Simulation summary

DFT-HSE06 predicts that a 2D slab of Bi4Sb2Te9 in C2/m, No. 12 (1 layer) has an electron affinity of 4.3 eV.
HSE06@PBE gives a sheet of gamma-InSe in R3m (1 layer) an electron affinity of 4.1 eV. In experiments on InSe (layered, R3m), the electron affinity is 4.45 eV (few layers).
DFT-PBEsol gives sodium zinc antimonide(100) surface in P4/nmm, No. 129 (4.4 Å film) an electron affinity of 2.9 eV.
SCAN gives a (110)-oriented film of gallium(III) antimonide (about 11 Å thick, with Bi for the outermost Sb) an electron affinity of 4.0 eV.
DFT-PBEsol gives SnTiSe4(110) surface in Imma, No. 74 (7.8 Å film) an electron affinity of 5.5 eV.
DFT-PBEsol gives the (110) surface of MgWO4 in I41/amd (4.8 Å film) an electron affinity of 3.8 eV.
PBE+D3 predicts that a sheet of HAlO2 in Cmc21 (3 layers) has an electron affinity of 1.2 eV.
r2SCAN+rVV10 gives a 2D slab of tungsten(IV) sulfide in P63/mmc, No. 194 (1 layer) an electron affinity of 3.9 eV. Experimentally, WS2 (R3m) has an electron affinity of 3.62 eV (film, 1 layer, inverse photoemission with UPS).
DFT-r2SCAN predicts that the (11-20) surface of InAlPSb in R3m (6.5 Å film) has an electron affinity of 4.6 eV.
r2SCAN+D4 gives the (110) surface of zinc-blende BP in F-43m (6.4 Å film) an electron affinity of 5.1 eV.
DFT-r2SCAN gives a 2D slab of WSeTe (remark: doubtful) an electron affinity of 4.1 eV.
optB88-vdW gives Sr3P4(010) surface in Fdd2, No. 43 (12.9 Å film) an electron affinity of 2.5 eV.
DFT-PBE gives a (001)-oriented film of AgBaO2 (about 9 Å thick (on the ordered crystal's own axes), with Mg for the outermost Ba) an electron affinity of 4.5 eV.
DFT-PBEsol predicts that the (10-10) surface of CsMgCl3 in P63/mmc (6.2 Å film) has an electron affinity of 1.1 eV.
HSE06@PBE predicts that Ga2Ge2O7(001) surface in C2/c, No. 15 (4.6 Å film) has an electron affinity of 3.8 eV.
DFT-PBE predicts that CSi3(11-20) surface in P3m1, No. 156 (8.4 Å film) has an electron affinity of 4.4 eV.
PBE+D4 predicts that a 2D slab of ordered In0.5Ga0.5Te in P63mc, No. 186 (3 layers) (remark: doubtful) has an electron affinity of 4.2 eV.
DFT (LDA) gives ferroelectric orthorhombic zirconium(IV) oxide(100) surface (10.5 Å film) an electron affinity of 4.2 eV. Experiment gives ZrO2 (phase not stated) an electron affinity of 2.07 eV.
rev-vdW-DF2 predicts that a 2D slab of ordered Sn0.5Ge0.5Se0.75Te0.25 in Pm, No. 6 (1 layer) (remark: doubtful) has an electron affinity of 3.8 eV.
DFT (LDA) predicts that ordered Cd0.5Hg0.5Se0.5Te0.5(11-20) surface in P3m1, No. 156 (9.1 Å film) has an electron affinity of 4.7 eV.
DFT-HSE06 gives titanium orthosilicate(100) surface in Cmmm, No. 65 (12.6 Å film) an electron affinity of 5.8 eV.
DFT-PBEsol gives zinc-blende gallium mononitride(110) surface in F-43m, No. 216 (7.9 Å film) an electron affinity of 4.3 eV. Experimentally, GaN (P63mc) has an electron affinity of 4.1 eV.
DFT-HSE06 predicts that ordered Sc0.5Al0.5N(10-10) surface in R-3m, No. 166 (3.5 Å film) has an electron affinity of 2.3 eV.
DFT-PBE predicts that a 2D slab of lead monoselenide in Cmcm, No. 63 (4 layers) has an electron affinity of 3.5 eV. In experiments on PbSe (Fm-3m), the electron affinity is 4.2 eV.
PBE+D3(BJ) gives the (10-10) surface of wurtzite GaAs in P63mc (10.4 Å film) an electron affinity of 3.7 eV. Experimentally, GaAs (F-43m) has an electron affinity of 4.07 eV (p-type).
PBE+D3(BJ) gives a 2D slab of ordered W0.5Mo0.5S2 in Pmma, No. 51 (2 layers) an electron affinity of 4.2 eV.
DFT-r2SCAN gives the (110) surface of chalcopyrite MgSiN2 in I-42d (6.5 Å film) an electron affinity of 2.7 eV.
optB88-vdW predicts that ordered InP0.8Sb0.2(100) surface in I-4m2, No. 119 (4.3 Å film) has an electron affinity of 3.8 eV.
rev-vdW-DF2 predicts that a 2D slab of boron nitride in Fmm2, No. 42 (4 layers) has an electron affinity of 2.2 eV. Measurements on BN (cubic, F-43m) find an electron affinity of -0.3 eV.
DFT-r2SCAN predicts that diamond-cubic germanium(110) surface in Fd-3m, No. 227 (14.3 Å film, hydrogen-capped) has an electron affinity of 3.6 eV.
DFT-PBE gives ZnYPO(11-20) surface in R-3m, No. 166 (9.6 Å film) an electron affinity of 2.6 eV.
DFT-PBE gives a (110) slab of hafnon (hafnium(IV) silicate) (7.0 Å film) an electron affinity of 3.5 eV.